| Crystal | Space group | Method | Remark | Result | experimental value |
|---|---|---|---|---|---|
| GaRhCl6 | P4332 | HSE06 | - | computed smallest valence-to-conduction band separation at the same k-point 3.78 eV | - |
| BaLa2Se4 | I-42d | HSE06 | - | computed smallest valence-to-conduction band separation at the same k-point 2.62 eV | - |
| lead zirconium sulfide (PbZrS$_{3}$) | No. 62 | HSE06 | - | computed smallest valence-to-conduction band separation at the same k-point 2.02 eV | - |
| gallium vanadium oxide (GaVO$_{4}$) | No. 63 | r2SCAN+rVV10 | - | computed smallest valence-to-conduction band separation at the same k-point 3.61 eV | - |
| lithium palladium chloride (Li$_{2}$PdCl$_{6}$) | No. 12 | HSE06 | - | computed smallest valence-to-conduction band separation at the same k-point 2.89 eV | - |
| mercury thorium vanadium oxide (HgThV$_{2}$O$_{8}$) | No. 119 | HSE06 | - | computed smallest valence-to-conduction band separation at the same k-point 4.19 eV | - |
| thallium thulium telluride (TlTmTe$_{2}$) | No. 166 | HSE06 | 4f levels left out | computed smallest valence-to-conduction band separation at the same k-point 2.05 eV | - |
| SrSI | No. 14 | HSE06 | - | computed smallest valence-to-conduction band separation at the same k-point 3.48 eV | - |
| chalcopyrite-type ZnSiP$_{2}$ | - | HSE06+D3 | - | computed smallest valence-to-conduction band separation at the same k-point 1.92 eV; crystallographic density D$_{x}$ 3.50 g/cm^3; ΔE vs. competing phases -146 meV atom⁻¹ | smallest direct gap = 3.03 eV (80 K, thermoreflection), density = 3.39 g/cm³ (X-ray) |
| cesium bismuth chloride (Cs$_{3}$Bi$_{2}$Cl$_{9}$) | No. 164 | HSE06 | - | computed smallest valence-to-conduction band separation at the same k-point 3.84 eV | Cs3Bi2Cl9 (Pnma): smallest direct gap = 4.42 eV (295 K, continuum onset) |
| NbIO$_{6}$ | No. 148 | HSE06 | - | computed smallest valence-to-conduction band separation at the same k-point 3.61 eV | - |
| Rb2HfO3 | Pnma | HSE06 | - | computed smallest valence-to-conduction band separation at the same k-point 4.98 eV; crystallographic density D$_{x}$ 5.62 g/cm^3; ΔE vs. competing phases -48 meV atom⁻¹ | - |